First-principles data

formula & space group & system & method & remark & highest Γ-point phonon frequency [cm⁻¹] & experimental value \\
\hline
BN & P-6m2 & +0.5% uniaxial strain along [0001] & rVV10 & without LO-TO splitting & 1329 & unstrained BN (hexagonal, AA' stacking, P63/mmc): highest zone-centre phonon = 1367 cm⁻¹ (infrared spectroscopy) \\
Br₄Cs₄FrH & I4/m & - & PBEsol & without LO-TO splitting & 399 & - \\
CdHg₂Te₄Zn & P3m1 & - & PET-OMat-S+D3(BJ) (machine-learned potential) & without LO-TO splitting & 177 & - \\
O₄PbZn₂ & Cmmm & - & SevenNet-0 (machine-learned potential) & without LO-TO splitting & 516 & - \\
Sc2IrCu & Fm-3m & - & PBEsol & without LO-TO splitting & 268 & - \\
hexagonal Al₄C₄Si & - & -0.75% equibiaxial strain in (0001) & r2SCAN & without LO-TO splitting & 912 & - \\
CaCuNP & P4/nmm & - & HSE03 & without LO-TO splitting & 989 & - \\
AlLiS₂ & P6₃/mmc & - & r2SCAN & without LO-TO splitting & 670 & - \\
HfSe & P6₃/mmc & keeping the TiSe lattice & MACE-MPA-0 (machine-learned potential) & without LO-TO splitting & 294 & - \\
Cr₃FeMo₂ & R3̄m & P = 12 GPa & PET-OMat-S (machine-learned potential) & without LO-TO splitting & 419 & - \\
CdMg₄O₆Zn & P2/m & - & r2SCAN & without LO-TO splitting & 629 & - \\
Br₄Cu₂Zn & P4̄2m & P = 4.5 GPa & HISS & without LO-TO splitting & 236 & - \\
F₆Ni₂Sr & P3̄1m & - & HSE06 & without LO-TO splitting & 457 & - \\
YNi2Si2 & I4/mmm & -1% biaxial strain in the (110) plane & r2SCAN & without LO-TO splitting & 400 & - \\
BaIPb & R3̄m & uniaxial ε_[112̄0] = +3%, ε⊥ = 0 & r2SCAN+D3(BJ) & without LO-TO splitting & 115 & - \\
orthorhombic PdTi martensite & - & - & HISS & without LO-TO splitting & 256 & - \\
Hf2InS & R3m & - & PET-MAD-S 1.6 (machine-learned potential) & without LO-TO splitting & 360 & - \\
Cd₄SSeTe₂ & R3m & +0.5% equibiaxial strain in (0001) & Stillinger-Weber (force field) & without LO-TO splitting & 341 & - \\
B₂MgS₃Se & Cm & +1.5% equibiaxial strain in (100) & PET-OMat-S+D3(BJ) (machine-learned potential) & without LO-TO splitting & 755 & - \\
CuIn₃La₄ & Pmm2 & -1% strain applied along the [010] axis & PBEsol & without LO-TO splitting & 168 & - \\
wurtzite InN & - & +3% shear deformation between [11̄00] and [0001] & GFN1-xTB (tight binding) & without LO-TO splitting & 432 & InN (F-43m): highest zone-centre phonon = 457 cm⁻¹ (film, Raman scattering) \\
TiReSn2S8 & C2/m & - & r2SCAN & without LO-TO splitting & 362 & - \\
FeP & I4₁md & - & PBEsol & without LO-TO splitting & 427 & - \\
AgCuScSn & F4̄3m & - & SevenNet-l3i5 (machine-learned potential) & without LO-TO splitting & 182 & - \\
AuPd4 & I4/mmm & - & HSE06 & without LO-TO splitting & 198 & - \\
ClH₂Lu & R3̄m & keeping the LuH₂Br lattice & optPBE-vdW & without LO-TO splitting & 1264 & - \\
GeMoO₂ & R3̄m & -3% strain applied along the [112̄0] axis & r2SCAN & without LO-TO splitting & 583 & - \\
MgNiSc & I4mm & - & HSE06 & without LO-TO splitting & 285 & - \\
F₂La₂OSe & R3̄m & - & r2SCAN & without LO-TO splitting & 508 & - \\
Pb₅S₃Se₂ & R3̄m & -3% strain applied along the [0001] axis & PBEsol & without LO-TO splitting & 227 & - \\
Br₆SrTh & R3̄ & +2% (0001) biaxial strain, out-of-plane dimension fixed & PBEsol & without LO-TO splitting & 185 & - \\
Ag₂BaNbS₄ & I222 & - & r2SCAN & without LO-TO splitting & 387 & - \\